Within rVV10, C$_{4}$H$_{3}$F$_{2}$N in Pbca (under an applied pressure of 3 GPa) is found to have an average electron effective mass of 0.66 m0.
Within r2SCAN, Pd7Ni2Sn2Sb in P-3m1 (at 8 GPa) is found to have a DOS near E$_{F}$ (about ±0.4 eV) of 0.471 states/eV per atom.
Within LDA, C26H18N4Ni in Cmc21 (remark: doubtful) is found to have a hole eff. mass (directional harmonic avg.) of 4.680 m0.
zirconium ruthenium silicide (Zr$_{2}$RuSi$_{3}$) in P6$_{3}$/mmc was studied in SevenNet-0 (machine-learned potential) (remark: without LO-TO splitting), where its highest optical phonon frequency at Γ equals 315 1/cm.
Within r2SCAN, chalcopyrite copper gallium ditelluride (uniaxial strain ε = +3% along [100]) is found to have a hole eff. mass (directional harmonic avg.) of 0.160 m0, a strain energy per atom of 3.849 meV per atom and a σ (uniaxial, tension positive) of 1.543 GPa. In the lab, CuGaTe2 (I-42d) shows a hole mass of 0.65 m_e (powder, doped, 300 K, density-of-states mass from measured Seebeck and Hall data).
Within PBEsol, intermetallic CaAu$_{5}$Pb$_{2}$ in Immm is found to have a θ$_{D}$^el of 126.4 K.
Within PBEsol, intermetallic Fe$_{3}$GaAl$_{2}$ in P4/mmm is found to have a C$_{13}$ of 153.0 GPa, a C$_{33}$ of 272.2 GPa, a C$_{44}$ of 149.8 GPa, a ν$_{H}$ of 0.272, a polycrystalline longitudinal sound velocity of 6.885 km/s and a polycrystalline shear wave velocity of 3.856 km/s.
Within LDA, intermetallic Ir$_{3}$Ni$_{2}$ in I4/mmm is found to have a calculated band gap E$_{g}$ of 0.00 eV.
rutile copper difluoride in P4$_{2}$/mnm was studied in HSE06 (remark: not the ground state), where its calculated minimum direct band gap equals 3.914 eV and its largest local spin magnetic moment μ$_{spin}$ equals 0.841 Bohr magnetons. When CuF2 (monoclinic distorted rutile, P21/c) is measured, the ordered moment is 0.75 μB (for Cu, neutron powder diffraction).
W3Nb in Cmcm (on the lattice of Ta3Nb) was studied in PBEsol (remark: doubtful), where its DOS near E$_{F}$ (about ±0.2 eV) equals 0.374 states/eV per atom.
Within MACE-MPA-0 (machine-learned potential), Cu$_{6}$Si$_{2}$O$_{7}$ in C2/m is found to have a ΔH$_{f}$ of -1.31 eV atom⁻¹.
Within WC, intermetallic Y$_{4}$Co$_{3}$Zn in Pmm2 is found to have a magnetization M of 0.14 μ_B/atom.
Within PET-OMat-S (machine-learned potential), PtCo$_{2}$GeSi$_{2}$ in Amm2 (remark: without LO-TO splitting) is found to have a highest optical phonon frequency at Γ of 390 1/cm.
KNaZnCdSbP in P3m1 was studied in mTASK, where its calculated minimum direct band gap equals 1.342 eV.
Within LDA, silicon(IV) selenide in P2$_{1}$/c (uniaxial strain ε = -2% along [010]) is found to have a calculated band gap E$_{g}$ of 2.11 eV. Experimentally, unstrained SiSe2 (phase not stated) has a band gap of 2.4 eV.
Within PET-OMAD-S (machine-learned potential), intermetallic TaCu$_{3}$ in Fm$\bar{3}$m is found to have an arithmetic mean of the Voigt and Reuss shear moduli of 35.21 GPa, a Hill-averaged Young's modulus of 99.02 GPa, a C$_{11}$ of 183.8 GPa, a C$_{12}$ of 172.0 GPa, a C$_{44}$ of 91.06 GPa and a ν$_{H}$ of 0.406.